DFT results

formula, space group, functional, average volume per atom [A^3/atom], experimental value
K2CoTe3O12, R-3m, r2SCAN meta-GGA, 14, -
La6RhBr10, P-1, r2SCAN+rVV10, 35, -
Na3MnH6, Fm-3m, r2SCAN meta-GGA, 11, -
Cs2NiI4, P4/mmm, r2SCAN+U+rVV10, 50, -
cuprostibite (dicopper antimonide), -, revTPSS, 16, volume 16.28 Å³/atom (diffraction)
Ag2NiCoF7, Imma, r2SCAN+U, 13, -
Ba2Ir2SnSi, P4mm, r2SCAN+rVV10, 29, -
KNaBiCl6, P312, r2SCAN+rVV10, 30, -
Cs3Sb2I9, P-3m1, revTPSS, 48, volume 46.04 Å³/atom (diffraction)
Sr6Ga2Sn, Immm, r2SCAN meta-GGA, 38, -
hcp terbium metal, -, PBE0, 34, volume 32.13 Å³/atom (diffraction)
BaBi(PO4)2, P-3, r2SCAN meta-GGA, 15, -
LaCeCu2O2S2, P4mm, r2SCAN meta-GGA, 17, -
C10H16Eu2Mo4N2O22, P1, r2SCAN+U+rVV10, 10, -
Rb4U3S10, Cmmm, r2SCAN+rVV10, 29, -
Na4UPu3S8, R-3m, r2SCAN meta-GGA, 24, -